Computed values

| crystal | space group | system | functional | remark | computed bandgap [eV] | experiment |
|---|---|---|---|---|---|---|
| C12H8O4S4 | C2221 | -1.2% biaxial strain in the (001) plane | HSE06+D3(BJ) | - | 2.5 | - |
| ordered Cs0.5Rb0.5Cu2As | Pmm2, No. 25 | - | HSE06 hybrid DFT | - | 0.0 | - |
| chalcopyrite AgGaS2 | - | +1% uniaxial strain along [100] | HSE06 hybrid DFT | - | 2.3 | unstrained AgGaS2 (I-42d): band gap 2.73 eV |
| CH3Cl | Cmc21, No. 36 | at 1.5 GPa | r2SCAN+D3(BJ) | - | 6.1 | - |
| InYAl2N4 | P3m1 | -3% biaxial strain in the (0001) plane | GW (G0W0 from PBEsol) | - | 2.2 | - |
| AgPt3Cu2Al3 | Pmm2 | - | HSE06 hybrid DFT | - | 0.0 | - |
| WC-type NbN | P-6m2 | +4.5% shear strain between [0001] and [11-20] | HSE06 hybrid DFT | - | 0.0 | unstrained NbN (δ, cubic, Fm-3m): band gap 0 eV (a metal, no gap) |
| cubic CaVO3 | Pm-3m | - | AM05+U | - | 0.0 | - |
| PbCdSe2 | P63mc, No. 186 | -4.5% uniaxial strain along [11-20], other dimensions held | HSE06 hybrid DFT | - | 1.4 | - |
| Sc2SeTe2 | R-3m, No. 166 | +1.6% biaxial strain in the (0001) plane | HSE06 hybrid DFT | - | 1.0 | - |
| HfZrCoSi2 | C2/m, No. 12 | - | LAK | - | 0.0 | - |
| TiZrSnSe6 | P312 | - | r2SCAN meta-GGA | doubtful: the gap is so narrow that the bands may be crossed or inverted | 0.1 | - |
| KInO2 | R-3m, No. 166 | on the lattice of KPrO2 | HSE06 hybrid DFT | - | 2.6 | - |
| ordered InP0.5Sb0.5 | P3m1, No. 156 | - | r2SCAN+SOC | - | 0.0 | - |
| ordered BaSn0.25Ge0.75O3 | P1, No. 1 | +2% biaxial strain in the (001) plane | r2SCAN0 | - | 5.7 | - |
| ZnScPdNi | F-43m, No. 216 | - | r2SCAN-L | - | 0.0 | - |
| BaLuTe2F | P4/mmm, No. 123 | - | r2SCAN meta-GGA | - | 1.2 | - |
| VNi | Pmma, No. 51 | - | MS-B86bl | - | 0.0 | - |
| InBr | Pm-3m | - | GW (G0W0 from HSE06) | - | 2.2 | InBr (Cmcm): band gap 2.13 eV (single crystal, 2 K, wavelength-modulated absorption) |
| Sc3Pd2Al4 | P-6, No. 174 | - | HSE06 hybrid DFT | - | 0.0 | - |
| kesterite Ag2ZnSiS4 | - | -3% biaxial strain in the (001) plane | HSE06 hybrid DFT | - | 2.9 | unstrained Ag2ZnSiS4 (monoclinic, Pc): band gap 3.28 eV (direct) |
| YOBr | R-3m | - | HSE06+D3 | - | 4.9 | - |
| KAgO2 | Cmcm, No. 63 | - | HSE06 hybrid DFT | - | 2.6 | - |
| Sn2ZrS4Te2 | P-3m1, No. 164 | - | HSE06 hybrid DFT | - | 0.0 | - |
| KBe4As3 | P4/mmm, No. 123 | - | PBE0-1/3 | - | 2.1 | - |
| Ti8Fe6IrPt | I4/mmm, No. 139 | -3% biaxial strain in the (110) plane | HSE12s | - | 0.0 | - |
| Bi2YS4I | C2/m, No. 12 | - | RS-DDH | - | 1.9 | - |
| Hf2ZrNi4As4 | I-42m, No. 121 | on the lattice of Hf2ZrNi4Sb4 | HISS | - | 0.9 | - |
| Sb2S3 | P21/m, No. 11 | - | r2SCAN+D3(BJ) | - | 1.1 | Sb2S3 (Pnma): band gap 1.7 eV (0 K) |
| 1T-TaSe2 | - | - | vdW-DF-C09 | - | 0.0 | TaSe2 (P63/mmc): band gap 0 eV (a metal, no gap) |
| RuGe | P63/mmc, No. 194 | started as wurtzite | HSE06 hybrid DFT | - | 0.0 | RuGe (B20 cubic, P213): band gap 0.15 eV (ceramic, electrical resistivity) |
| Ga5N2P2As | C2, No. 5 | Imm2 order | WC | - | 0.5 | - |